{"formula": "AlGaP3Tl", "sg": "#44", "case": "constrained to the InGaAlP3 lattice", "xc": "PBEsol", "nearest-neighbor distance averaged over all atoms [Å]": 2.390, "mean distance between the thallium site and the 4 closest atoms [Å]": 2.545}
{"formula": "S6Se2Sn3Ti", "sg": "#8", "xc": "PBEsol", "theoretical direct gap Eg,dir [eV]": 0.218}
{"formula": "C2HfSi", "sg": "#160", "xc": "PBE", "E_f [eV atom⁻¹]": -0.02}
{"formula": "As4GaIn3", "sg": "#156", "xc": "PET-OMAD-S (machine-learned potential)", "E_f [eV atom⁻¹]": -0.20}
{"formula": "Sn3PbS2Se2", "case": "sheet", "xc": "r2SCAN", "remark": "doubtful", "IP [eV]": 4.57}
{"formula": "HfSi4Ti", "sg": "#22", "xc": "r2SCAN", "DOS within ~0.2 eV of EF [states/eV per atom]": 0.321}
{"formula": "Pt3Sn2Zn3", "sg": "#6", "xc": "PBEsol", "theoretical band gap [eV]": 0.00}
{"formula": "LaIn2N3", "sg": "P-3m1", "xc": "PET-OMAD-S (machine-learned potential)", "remark": "without LO-TO splitting", "maximum zone-center phonon frequency (no LO-TO splitting) [cm-1]": 571}
{"formula": "SiO2", "sg": "Ima2", "experiment": "SiO2 (P3121): volume 12.58 Å³/atom (diffraction)", "xc": "PBEsol", "V/N [A^3/atom]": 18.1}
{"formula": "Rh2O3(II)-type In2O3", "experiment": "In2O3 (cubic, Ia-3): band gap 2.8 eV", "xc": "HSE06@PBE", "theoretical band gap [eV]": 2.40}
{"formula": "CdI2-type HfS2", "xc": "PBE0", "theoretical direct gap Eg,dir [eV]": 3.502}
{"formula": "InAl2As3", "sg": "C222", "case": "+1.6% uniaxial strain along [010]", "xc": "PBEsol", "theoretical band gap [eV]": 0.98}